According to DFT (r2SCAN), monoclinic AlSbSrTe4 (C2/m) has a V/N of 37.6 Å³ per atom.
At the DFT (r2SCAN) level, LiNi2RhO6 (C2/m) (element: Li) shows a calculated Eg of the Li-free host of 0.09 eV.
According to DFT-PBE, orthorhombic CrGdS3 (Cmcm) has a V/N of 18.8 Å³ per atom.
At the DFT-PBE level, rhombohedral EuO2Rb (R-3m) shows a V/N of 18.4 Å³ per atom. In the lab, it shows a volume of 17.98 Å³/atom (diffraction).
At the DFT (r2SCAN) level, cubic NNi4 (Pm-3m) shows a ρ of 8.16 g/cm³ and a decomposition energy (negative if stable) of 94 meV/atom.
According to r²SCAN+rVV10, KAgBr3 (Pnma) has a magnetic moment of 0.00 μB/atom.
At the vdW-DF3-opt2 level, rhombohedral Ge2SbTe2 (R3m) shows a ρ of 6.17 g/cm³.
According to r²SCAN+rVV10, K2Te3 (Pmmn) has a ρ of 3.95 g/cm³, a decomposition energy (negative if stable) of 41 meV/atom and an E_coh of 2.69 eV/atom.
At the DFT (r2SCAN) level, rhombohedral F7Tl3Zn2 (R3m) shows a ρ of 6.52 g/cm³, a decomposition energy (negative if stable) of 95 meV/atom and an E_coh of 3.44 eV/atom.
According to r²SCAN+rVV10, tetragonal RbTe2Tl (I4/mcm) has a ρ of 6.22 g/cm³ and an E_coh of 2.72 eV/atom.
At the DFT (r2SCAN) level, cubic ordered Ti3In0.5Al0.5N (Fm-3m) shows a formation enthalpy of -0.99 eV/atom.
According to DFT (r2SCAN), orthorhombic LaScSe3 (Pnma) has a calculated Eg (direct) of 0.25 eV.
According to DFT (r2SCAN), HfSn2 (P6222) has a formation enthalpy of -0.26 eV/atom.
At the r²SCAN+rVV10 level, tetragonal AcFSe (P4/nmm) shows a magnetic moment of 0.00 μB/atom.
According to HSE06+D3, claudetite II (As2O3) has a formation enthalpy of -1.19 eV/atom. When it is measured, the formation enthalpy is -654.8 kJ/mol (monoclinic (claudetite), 298 K).
At the DFT (r2SCAN) level, orthorhombic Co2MnY2 (Immm) shows a highest magnetic moment on any atom of 3.65 Bohr magnetons, a net magnetization of 0.00 T, a spin polarization ratio at the Fermi energy (absolute value) of 0.0 % and an energy gain of the FM state over the most stable alternative spin configuration of -23 meV per magnetic atom.
At the r²SCAN+rVV10 level, orthorhombic EuHgS4Sn (Ama2) shows a highest magnetic moment on any atom of 6.81 Bohr magnetons, a net magnetization of 0.00 T and an energy gain of the FM state over the most stable alternative spin configuration of -2 meV per magnetic atom.
According to DFT (r2SCAN), orthorhombic B3N3PaU2 (Cmcm) has a formation enthalpy of -1.26 eV/atom.
At the r²SCAN+U level, monoclinic Co2MgO8V2 (C2/m) (remark: the magnetic order is undecided) shows a magnetic moment of 0.00 μB/atom.
At the the RPA on formation and cohesion (on PBEsol's orbitals) level, monoclinic NbS4Ti (P2/m) (remark: from hcp Ti) shows a RPA formation energy of -1.24 eV/atom.
According to r²SCAN+rVV10, tetragonal GdSiTi (P4/nmm) has a V/N of 20.8 Å³ per atom.
According to r²SCAN+rVV10, triclinic BrI4Ta (P-1) has a formation enthalpy of -0.62 eV/atom.
According to r²SCAN+rVV10, AgPaSe3 (R3c) has a V/N of 26.4 Å³ per atom.
According to DFT (r2SCAN), MoSeI (F-43m) has a formation enthalpy of -0.59 eV/atom.